When C₂N₄Sn (Pn3̄m, No. 224) is calculated with HSE06, the calculated band-gap energy is 5.2 eV.

When bismuthinite (bismuth sulphide) (Pnma, No. 62) (at 2 GPa) is calculated with HSE06+D3(BJ), the calculated band-gap energy is 1.9 eV. When Bi2S3 (Pnma) at ambient pressure is measured, the band gap is 1.3 eV (298 K).

When Ga₆MgZr (C2/m, No. 12) (P4/mmm order) is calculated with r²SCAN, the calculated band-gap energy is 0.0 eV.

When Al₄AsNP₂ (Pmm2, No. 25) is calculated with r2SCAN0, the calculated band-gap energy is 2.5 eV.

We ran B1WC on Al₆As₆GaN (Cm, No. 8) and found that its calculated band-gap energy is 1.1 eV.

We ran AM05 on Br₆CsGeSb (P312, No. 149) and found that its calculated band-gap energy is 2.7 eV.

We ran HSE06+D3 on As₄Te₅ (P2₁/m, No. 11) and found that its calculated band-gap energy is 1.4 eV.

We ran HISS+SOC on La2Ni2SnSiAs2 (P4mm) and found that its calculated band-gap energy is 0.0 eV.

We ran HSE06+D3 on coronene (C₂₄H₁₂) and found that its calculated band-gap energy is 3.2 eV. In experiments on C24H12 (P21/c), the optical gap is 2.8 eV (film, 100 nm, electron energy-loss spectroscopy).

When C₁₀H₂Br₂O₂S₂ (C2/c, No. 15) is calculated with DD-r2SCANH, the calculated band-gap energy is 2.3 eV.

We ran HISS on Ca₃PdPt₂Sr (R3̄m, No. 166) (R-3m order with 50% unlike pairs) and found that its calculated band-gap energy is 0.0 eV.

We ran HSE06 on high-pressure clinoenstatite (magnesium metasilicate) (C2/c, No. 15) and found that its calculated band-gap energy is 6.6 eV. Experiment gives MgSiO3 (enstatite, Pbca) a band gap of 8.8 eV (300 K, normal-incidence specular reflectance).

We ran revTPSS on LaO₆Ru₂Sc (R3, No. 146) and found that its calculated band-gap energy is 0.0 eV.

When Al₈Cu (I4/mmm, No. 139) (-1% biaxial strain in the (001) plane) is calculated with WC, the calculated band-gap energy is 0.0 eV.

When ordered CoGa₀.₇₅Al₀.₂₅ (R3̄m, No. 166) is calculated with HSE06, the calculated band-gap energy is 0.0 eV.

When MnFe8Co3Pd4 (P4mm) is calculated with HSEsol, the calculated band-gap energy is 0.0 eV.

We ran MS2 on Al₂NOScSi (R3̄m, No. 166) and found that its calculated band-gap energy is 0.0 eV.

We ran r²SCAN on Pb2CoTeO6 (R-3) (+3.6% uniaxial strain along [0001], other dimensions held) and found that its calculated band-gap energy is 1.5 eV.

When C₂N₄Si (Pn3̄m, No. 224) (+1.2% biaxial strain in the (111) plane) is calculated with GW (G0W0@HSE06) (remark: doubtful: the step to a band edge, which was taken from another method's bands, may not hold here), the calculated band-gap energy is 6.8 eV.

When CrGa (Pm3̄m, No. 221) (+1.6% uniaxial strain along [111]) is calculated with r²SCAN, the calculated band-gap energy is 0.0 eV.

We ran GGA-PBEsol on 1T''-niobium(IV) telluride (+1.5% uniaxial strain along [010]) and found that its calculated band-gap energy is 0.0 eV. Experimentally, unstrained NbTe2 (C2/m) has a band gap of 0 eV (a metal, no gap).

When Cd₂InLiTe₄ (I4̄2m, No. 121) is calculated with mTASK, the calculated band-gap energy is 2.5 eV.

We ran HSE06 on AlAs₄Ga₅Sb₂ (P3m1, No. 156) (-1.2% biaxial strain in the (0001) plane) and found that its calculated band-gap energy is 0.5 eV.

When Ag₂AlTi (P4/mmm, No. 123) is calculated with LDA, the calculated band-gap energy is 0.0 eV.